First-principles data

Dy$_2$CuAu [#225] by MS1 => volume 22 Å³ per atom
LaY$_3$O [#123] by r²SCAN => volume 26 Å³ per atom
Na$_4$SrP$_2$ [#166] by r²SCAN => lowest optical phonon at the zone centre (negative if imaginary) 83.35 cm⁻¹
K$_2$MgBr$_2$I$_2$ [#139] by PBEsol => formation energy -1.6 eV per atom
Rh$_3$Sn [#221] by vdW-DF3-opt2 => density of states within about 0.2 eV of the Fermi level 1.072 states/eV per atom, mean Fermi velocity 3.185 10⁵ m/s
Rb4PdPtSe4 [C2/m] by SevenNet-l3i5 (machine-learned potential) => shear modulus (Hill average) 10.94 GPa, Young's modulus (Hill average) 28.69 GPa, highest zone-centre vibration of the computed cell 206.6 cm⁻¹, energy of mixing from Rb2PdSe2 and Rb2PtSe2 in the Immm structure 1.929 meV/atom, Poisson's ratio (Hill average) 0.312, longitudinal speed of sound in a polycrystal 2.773 km/s
Sr$_6$GeO$_8$ [#225] by PBEsol => hole mass (harmonic mean over directions) 1.248 m_e, shear modulus (Hill average) 57.39 GPa, Young's modulus (Hill average) 143.6 GPa, elastic constant C11 182.6 GPa, elastic constant C12 52.96 GPa, elastic constant C44 52.90 GPa
SrCoAl$_6$ [#123] by PBEsol+DMFT => theoretical band gap 0.0 eV
Hf2TaN [Cmmm], on the lattice of Hf2ZrN by PBEsol => density of states within about 0.2 eV of the Fermi level 0.474 states/eV per atom, Drude plasma energy (mean over directions) 3.580 eV, resistivity times mean free path, ρλ (mean over directions) 17.43 10⁻¹⁶ Ω m²
V$_5$Ni [#10], biaxially strained by +1% in the (001) plane by PBEsol (remark: doubtful: it relaxed to a cell whose proportions differ from the given one's by over 8%) => volume 13 Å³ per atom
LaPdIrGe$_2$ [#119] by LAK => volume 20 Å³ per atom
ZnSc$_2$GeN$_4$ [#82] by HSE06 => density 4.586 g/cm³, mean distance to the nearest neighbour 1.955 Å, lattice constant a 4.685 Å, lattice constant c 9.368 Å, mean distance from the Ge site to its 4 nearest neighbours 1.878 Å
Mg$_2$LaCu [#216] by PBEsol => elastic constant C44 25.06 GPa, Poisson's ratio (Hill average) 0.307, longitudinal speed of sound in a polycrystal 4.133 km/s, transverse speed of sound in a polycrystal 2.182 km/s, elastic Debye temperature 259.1 K
open-framework Si (Si24), +1.6% [010] uniaxial strain, lateral dimensions fixed by HSE06 (remark: without LO-TO splitting) => highest zone-center phonon 529 cm⁻¹; vs measured: unstrained Si (diamond cubic, Fd-3m): highest zone-centre phonon = 520 cm⁻¹ (single crystal, micro-Raman)
YHfGe [#129] by PET-OMat-S (machine-learned potential) => lowest optical phonon at the zone centre (negative if imaginary) 98.62 cm⁻¹
AuGaTe$_2$ [#122], at the lattice parameters of AgGaTe$_2$ by r²SCAN => theoretical band gap 0.0 eV
TiMoRu$_6$ [#123] by PBEsol => volume 14 Å³ per atom
Pb$_4$MgS$_5$ [#166] by PBEsol => theoretical band gap 0.2 eV
ZnAl$_2$SnP$_4$ [#121], at the lattice parameters of ZnAl$_2$SnAs$_4$ by r²SCAN => mean distance to the nearest neighbour 2.483 Å, mean distance from the P site to its 4 nearest neighbours 2.500 Å
Zr$_2$NbAg [#123] by MACE-MPA-0 (machine-learned potential) => bulk modulus 104 GPa
MgCN$_2$ [#166], uniaxial strain ∥ [0001]: +1% by HSE06 => theoretical smallest direct gap 5.973 eV
ordered Si$_{0.5}$Ge$_{0.5}$BiSe$_3$ [#157] by optPBE-vdW => volume 29 Å³ per atom
GaAl$_2$PAs$_2$ [#119], uniaxial strain ∥ [001]: -2% by PBEsol => volume 22 Å³ per atom
Ba$_2$OTe [#129] by PBEsol => static dielectric constant 17